Computed values

Calculations on C6H6IP (P21/m) (-2.4% [010] uniaxial strain) with HSE03 yield a theoretical smallest valence-to-conduction band gap at the same k-point of 3.654 eV.

With TASK, we obtain for AuAlS2 (R3m) an orientationally averaged effective hole mass (harmonic average) of 0.635 m_0.

With PBEsol, we obtain for Hg2SiTe4 (I-42m) an elastic constant C33 of 33.17 GPa, an elastic constant C44 of 19.62 GPa, a ν (Hill average) of 0.289, a speed of sound (longitudinal, polycrystalline) of 2.517 km/s, a S-wave velocity of the polycrystalline material of 1.371 km/s and a θD from the mean sound velocity of 141.8 K.

Calculations on SrZrTi2O7 (C2) with MACE-MPA-0+D3(BJ) (machine-learned potential) yield a formation energy from the elements of -3.32 eV per atom.

Calculations on MgTi3Ir2NiIn2 (Amm2) with HSE06 yield a D(E) averaged from about 0.2 eV below to about 0.2 eV above EF of 0.335 states/eV per atom.

Calculations on CH4N2S (P4/nmm) with SevenNet-0+D3(BJ) (machine-learned potential) yield a volume per atom of 10.3 A^3/atom.

Calculations on HfRh5 (Cmmm) (cell parameters taken from TiRh5) with PBEsol yield a theoretical band gap Eg of 0.00 eV.

Calculations on Cu2HgSiS4 (I-42m) (at 2 GPa) with OFR2 yield a volume per atom of 18.5 A^3/atom.

With SevenNet-0 (machine-learned potential), we obtain for Mn2FeAs (F-43m) (+1% [111] uniaxial strain) a volume per atom of 11.6 A^3/atom.

Experimentally, unstrained Ti3Cu4 (I4/mmm) has an ordered moment of 0.17 μB (single crystal, for Ti, 5 K, single-crystal neutron diffraction). With LDA, we obtain for Ti3Cu4 (I4/mmm) ((001) biaxial strain, ε = -1.2%) a D(E) averaged from about 0.2 eV below to about 0.2 eV above EF of 0.615 states/eV per atom, a spin polarization near the Fermi level of -1.52 % and a largest single-site spin moment (m_max) of 0.172 μB.

With HSE06, we obtain for MgGa2SnN4 (Pmm2) (-3.6% [010] uniaxial strain, lateral dimensions fixed) an average distance from each atom to its closest neighbor of 1.947 Å, a smallest first-neighbour distance of gallium of 1.870 Å and a longest Ga bond length in the first coordination shell of 2.016 Å.

Calculations on NaAs3O4I2 (Amm2) with TASK yield an orientationally averaged effective hole mass (harmonic average) of 0.568 m_0.

Calculations on Ca2LiZn3Al4 (P-4m2) with mBEEF yield a formation energy from the elements of -0.23 eV per atom.

With PBEsol, we obtain for YCr2AlO6 (R3) a formation energy from the elements of -2.60 eV per atom.

Calculations on In2B2As3Sb (Fmm2) with LDA yield a D(E) averaged from about 0.2 eV below to about 0.2 eV above EF of 0.056 states/eV per atom.

Calculations on Hg2Cd2S3Te (P4mm) with TPSS yield a volume per atom of 24.4 A^3/atom.

Calculations on beta-USi2 (P6/mmm) with LDA yield a D(E) averaged from about 0.2 eV below to about 0.2 eV above EF of 1.933 states/eV per atom, a ⟨vF⟩ of 1.693 10⁵ m/s, a spin polarization near the Fermi level of 38.78 % and a largest single-site spin moment (m_max) of 0.971 μB.

Calculations on HfZrPtS3Se3 (Cm) with r2SCAN (remark: doubtful: it includes the strain energy of another functional's geometry) yield a formation energy from the elements of -1.23 eV per atom.

Calculations on ordered Hf0.5Zr0.5Cr2 (P-3m1) with HSE06 yield a formation energy from the elements of 0.75 eV per atom.

With PET-OMat-S (machine-learned potential), we obtain for MnCo2B4 (Immm) a lowest zone-center optical phonon frequency (negative if imaginary) of 151.5 cm⁻¹.

With LAK, we obtain for Si2SnGe (C2/m) a ⟨vF⟩ of 9.123 10⁵ m/s.

Calculations on ScZr2Cu3Al3 (Amm2) with HSE06 yield a formation energy from the elements of -0.47 eV per atom.

Calculations on Cs2Te3 (Cmc21) (+2% [100] uniaxial strain) with LDA yield a theoretical smallest valence-to-conduction band gap at the same k-point of 0.636 eV.

Calculations on Hf4Mo (Fmmm) with rev-vdW-DF2 (remark: doubtful: it includes the strain energy of another functional's geometry) yield an energy difference ΔE with respect to the R-3m phase of 97.63 meV per atom.